{"compound": "rhombohedral LaGaO3", "space_group": "R-3c", "method": "DFT (r2SCAN)", "volume [Å³ per atom]": 11.8, "measured": "volume = 11.91 Å³/atom (diffraction)"}
{"compound": "BAlAs2", "space_group": "Pmm2", "system": "-3% equibiaxial strain in (001)", "method": "SCAN+rVV10", "volume [Å³ per atom]": 17.2}
{"compound": "InBrI2", "space_group": "P-1", "method": "r2SCAN+D3(BJ)+SOC", "volume [Å³ per atom]": 42.3}
{"compound": "MgRuGa", "space_group": "Pmmm", "system": "+1.6% equibiaxial strain in (100)", "method": "vdW-DF-C09", "volume [Å³ per atom]": 18.5}
{"compound": "Lu2Pt2Al", "space_group": "C2/m", "method": "MACE-MPA-0 (machine-learned potential)", "volume [Å³ per atom]": 20.0}
{"compound": "V3C", "space_group": "Cmcm", "method": "DFT (r2SCAN)", "volume [Å³ per atom]": 10.7}
{"compound": "β-cristobalite silicon(IV) oxide", "space_group": "I-42d", "system": "+4.5% equibiaxial strain in (100)", "method": "non-SCC DFTB (tight binding)", "volume [Å³ per atom]": 15.6, "measured": "unstrained SiO2 (P3221): volume = 12.57 Å³/atom (diffraction)"}
{"compound": "Ta6Ge2P", "space_group": "P-62m", "method": "PET-OMat-S (machine-learned potential)", "volume [Å³ per atom]": 16.6}